Computed values

chalcopyrite As₂MgSn; r2SCAN meta-GGA; density: 4.40 g/cm³; energy above competing phases: -41 meV/atom; cohesive energy: 3.08 eV/atom
Ti₃InN (titanium indium nitride) in Pm3̄m; r2SCAN meta-GGA; mean absorption of a small sphere in water from 400 to 700 nm: 11.8 μm² per μm³
Na₂O₇Se₂ in P1̄; r2SCAN meta-GGA; volume: 14 Å³ per atom
HMnNiO₃ in Cmc2₁; HSE06, on the structure from r2SCAN, of the electrons alone, at long wavelengths; birefringence: 0.259; refractive index: 2.094
ordered GaSe₀.₅S₀.₅ in P3̄m1; r2SCAN+rVV10; volume: 23 Å³ per atom
ScCu₂Si₂ (scandium copper silicide) in I4/mmm; r2SCAN meta-GGA; density: 5.23 g/cm³; energy above competing phases: -35 meV/atom; cohesive energy: 4.76 eV/atom; states at Fermi level: 0.20 per eV per atom
Cu2SiS3 in Cmc21; MPB, on r2SCAN+rVV10 with the gap of HSE06; shortest wavelength at which a waveguide's dispersion is anomalous: 734 nm
Y₂MnFeO₆ (yttrium manganese iron oxide) in P2₁/c; r2SCAN meta-GGA (remark: the magnetic order is undecided); magnetic moment: 0.1 μB per atom
La3Ni4As4 in Immm; r2SCAN meta-GGA; density: 7.57 g/cm³; energy above competing phases: 47 meV/atom; cohesive energy: 4.85 eV/atom; states at Fermi level: 0.44 per eV per atom
Cd2SiS4 in I-4, carriers: both; PBEsol, with HSE06's band energies; acoustic phonons' share of the electrons' resistance, to the nearest 5%: 5 %; electrons' density-of-states mass on HSE06's bands: 0.26 mₑ; hole mobility from full matrix elements, along the best axis: 19 cm²/(V s); hole mobility in the basal plane, where the crystal is tetragonal, trigonal or hexagonal: 19 cm²/(V s); weighted hole mobility, the mobility times the density-of-states mass to the power 3/2: 44 cm²/(V s); momentum relaxation time of holes: 8 fs
ordered Ag₂Te₀.₅Se₂.₅ in P1; r2SCAN meta-GGA; volume: 26 Å³ per atom
Zr₃SnO₈ (zirconium tin oxide) in P1, start: r²SCAN, carriers: holes; G0W0@r2SCAN, with spin-orbit coupling where it matters, averaged at 300 K, over all directions; mean hole mass by G0W0: 3.13 mₑ
alpha-Ga2O3 in R-3c; r2SCAN meta-GGA; lattice thermal conductivity along a at 300 K by the Boltzmann equation in r2SCAN: 14.20 W/(m K); lattice thermal conductivity along b at 300 K by the Boltzmann equation in r2SCAN: 14.20 W/(m K); lattice thermal conductivity along c at 300 K by the Boltzmann equation in r2SCAN: 16.97 W/(m K); free path beyond which half of the heat is carried at 300 K by the Boltzmann equation in r2SCAN: 60.3 nm; mean lattice thermal conductivity with one isotope of each element at 300 K by the Boltzmann equation in r2SCAN: 15.24 W/(m K); share of the heat-carrying phonons' scattering that is by four-phonon collisions at 300 K by the Boltzmann equation in r2SCAN: 5.0 %; vs measured: Ga2O3 (β, C2/m): thermal conductivity 21 W/(m K), thermal conductivity 0.2 W/(cm K)
C12A7 electride (C12A7:e-), (211) facet; r2SCAN meta-GGA; surface energy: 1.2 J/m²
CdMoN₂ (cadmium molybdenum nitride) in P6₃/mmc, (101̄4) facet; r2SCAN meta-GGA; surface energy: 1.3 J/m²
SrTaF₇ (strontium tantalum fluoride) in P2₁/m; r2SCAN0; volume: 13 Å³ per atom
Li₂O₁₃Si₅Sr₂ in P1̄; r2SCAN meta-GGA; volume: 13 Å³ per atom
intermetallic Fe₂Ni in Cmcm, (001) facet; r2SCAN meta-GGA; surface energy: 2.5 J/m²
Dy₄MgS₇ (dysprosium magnesium sulfide) in C2/m, (311̄) facet; r2SCAN+rVV10; surface energy: 0.8 J/m²
Al2SiTe in I-42d, temperature: 600, bands: hse06, doping: 19; r2SCAN's bands fitted to HSE06's (with spin-orbit coupling); band gap of the bands used, in HSE06 with spin-orbit coupling, negative for an overlap: 1.47 eV
orthorhombic germanium(II) sulfide; r2SCAN+rVV10; density: 4.12 g/cm³; energy above competing phases: 20 meV/atom; cohesive energy: 3.85 eV/atom; vs measured: density 4.24 g/cm³ (orthorhombic), cohesive energy 715 kJ/mol, or 3.71 eV per atom (heats of formation)
Cu₂SSe₂Sn in Cmc2₁; HSE06 hybrid DFT; computed band gap: 0.4 eV
La₅N₉Si₃ in Cmce; HSE06 hybrid DFT; computed band gap: 2.9 eV
As₃PSn₂Zn₂ in C2, temperature: 300; Boltzmann equation in PET-MAD, on a structure that the potential relaxed and DFT didn't; share of the lattice thermal conductivity that is tunnelling between modes at 300 K by the Boltzmann equation in a learned potential: 0.50 %; share of the heat-carrying phonons' scattering that is by four-phonon collisions at 300 K by the Boltzmann equation in a learned potential: 8.2 %; free path beyond which half of the heat is carried at 300 K by the Boltzmann equation in a learned potential: 314.7 nm; lattice thermal conductivity along a at 300 K by the Boltzmann equation in a learned potential: 18.43 W/(m K); lattice thermal conductivity along b at 300 K by the Boltzmann equation in a learned potential: 18.51 W/(m K); lattice thermal conductivity along c at 300 K by the Boltzmann equation in a learned potential: 17.56 W/(m K); vs measured: ZnSnP0.5As1.5 (alloy, I-42d): thermal conductivity 2.8 W/(m K) (300 K, flash thermal diffusivity)